Simulation summary

| formula | space group | system | lab value | method | remark | bulk modulus K [GPa] |
|---|---|---|---|---|---|---|
| rock-salt CsF | - | r2SCAN-optimized structure | bulk modulus 23.89 GPa (NaCl structure, 298 K, from single-crystal elastic constants) | AFQMC, under hydrostatic pressure | in a supercell of 8 atoms, carried to the infinite crystal by the RPA | 28 |
| perovskite MgKF$_3$ | - | - | bulk modulus 75.11 GPa (perovskite, single crystal, 293 K, adiabatic, ultrasonic pulse) | PET-OMat, Reuss's bound at 300 K, on a structure that the potential relaxed and DFT didn't | - | 61 |
| rock-salt BaSe | Fm-3m | - | bulk modulus 39.6 GPa (298 K, isothermal) | PBE+D3 | - | 39 |
| zircon-type VBiO$_4$ | - | - | VBiO4 (C2/c): bulk modulus 150 GPa | optB88-vdW | - | 118 |
| normal spinel Fe$_2$ZnO$_4$ | - | - | bulk modulus 178 GPa (spinel, powder, 298 K, isothermal, third-order Birch-Murnaghan fit, high-pressure X-ray diffraction) | revPBE+D3 | - | 157 |
| paraelectric SbSI | - | - | - | rVV10, Reuss's bound, as under hydrostatic pressure | - | 21 |
| GdVO$_4$ (gadolinium vanadium oxide) | I4$_1$/amd | - | bulk modulus 114.6 GPa (powder, ultrasonic measurements) | vdW-DF2 | - | 117 |
| ThO$_2$ (thorium oxide) | Fm$\bar{3}$m | - | bulk modulus 193 GPa (single crystal, 298 K, from ultrasonic single-crystal constants) | GGA-PBEsol | - | 203 |
| rock-salt BaO | - | - | bulk modulus 75.4 GPa (rock salt, 298 K, adiabatic, Hill average of single-crystal constants, ultrasonic pulse) | revPBE | - | 63 |
| hcp Ho | P63/mmc | - | bulk modulus 39.7 GPa (298 K) | vdW-DF2 | - | 43 |
| Ba | Im$\bar{3}$m | r2SCAN-optimized structure | bulk modulus 9.8 GPa (298 K, compressibility) | RPA | - | 10 |
| Ir | - | r2SCAN-optimized structure | bulk modulus 341 GPa (fcc, powder, 300 K, XRD in diamond-anvil cell) | RPA | - | 360 |